DFT results

Crystal & Symmetry & Case & expt. & Functional & Volume per atom [A^3/atom] \\
\hline
HfZrTa2Se8 & P2/m & - & - & rev-vdW-DF2 & 23.2 \\
Ta2NbVC4 & P-6m2 & 1 + 1 superlattice & - & PBE & 11.1 \\
zincblende InSb & - & - & volume 34.12 Å³/atom (diffraction) & r2SCAN & 35.2 \\
L12 NbCo3 & - & - & - & WC & 11.6 \\
Pb4GeCSn2 & P-4m2, #115 & 1/1 superlattice & - & PBEsol & 31.0 \\
Si3GeSn2 & Cm, #8 & - & - & revPBE & 26.3 \\
IrNi2Cu3 & P3m1, #156 & - & - & SevenNet-0 (machine-learned potential) & 12.2 \\
face-centered cubic Pd & - & - & volume 14.71 Å³/atom (diffraction) & MACE-MPA-0 (machine-learned potential) & 15.5 \\
Nb2TiCN2 & Pm, #6 & - & - & PET-OMAD-S (machine-learned potential) & 11.1 \\
ordered Cd0.5Hg0.5Se & P3m1, #156 & 3/3 superlattice & - & PET-OMAD-S+D3(BJ) (machine-learned potential) & 27.6 \\
ordered CdSnS0.5SeTe0.5 & Pmm2, #25 & 2/2 superlattice & - & MACE-MPA-0 (machine-learned potential) & 26.3 \\
YRhAs & I4_1md, #109 & - & - & r2SCAN & 19.9 \\
ordered ZnSn0.5Si0.5O3 & R3, #146 & - & - & MACE-MPA-0 (machine-learned potential) & 10.2 \\
Au2AgIn & Pmm2, #25 & - & - & PBEsol & 18.1 \\
WCrN2 & P6_3/mmc, #194 & - & - & PBE & 9.4 \\
vacancy-ordered double perovskite Cs2SnBr6 & - & - & - & r2SCAN & 36.8 \\
PtAg2Au2 & P2/c, #13 & 2/2 superlattice & - & PBEsol & 16.3 \\
ZnGeAsP & I212121 & 1 + 1 superlattice & - & PBE & 21.9 \\
Pb3CdTe2Se2 & Cm, #8 & 1/1 superlattice & - & r2SCAN & 30.4 \\
Co2PdPtNi2 & P3m1, #156 & 2/2 superlattice & - & PBEsol & 12.2 \\
δ-HfN & - & - & volume 11.53 Å³/atom (diffraction) & r2SCAN & 11.5 \\
K2PtSeS & Pmmm, #47 & 1/1 superlattice & - & PET-MAD-S 1.6 (machine-learned potential) & 25.7 \\
ordered AgTa0.5Nb0.5O3 & R-3, #148 & 1/1 superlattice & - & r2SCAN & 12.1 \\
CdHgZn2Te4 & P3m1 & 2 + 2 superlattice & - & MACE-MPA-0 (machine-learned potential) & 33.2 \\
alpha-SnS & Pnma & - & volume 24.54 Å³/atom (diffraction) & LDA & 23.2 \\
Al3Ga3As2Sb4 & Pc & 2 + 2 superlattice & - & PBE+D3 & 27.7 \\
ordered Sc0.5Al0.5BN2 & P3m1, #156 & 2/2 superlattice & - & PET-MAD-S 1.6 (machine-learned potential) & 9.1 \\
ordered Cd0.5Hg0.5S & Pca2_1, #29 & 2/2 superlattice & - & r2SCAN & 25.8 \\
TiZrN2 & P-6m2 & - & - & PBEsol & 10.5 \\
CdTiCSe & Pmm2, #25 & - & - & PET-MAD-S 1.6 (machine-learned potential) & 19.8 \\
LaPd2Ga2 & P4/nmm, #129 & - & - & PBE & 20.0 \\
MgCu2Si & P63/mmc & - & - & PBE & 14.5 \\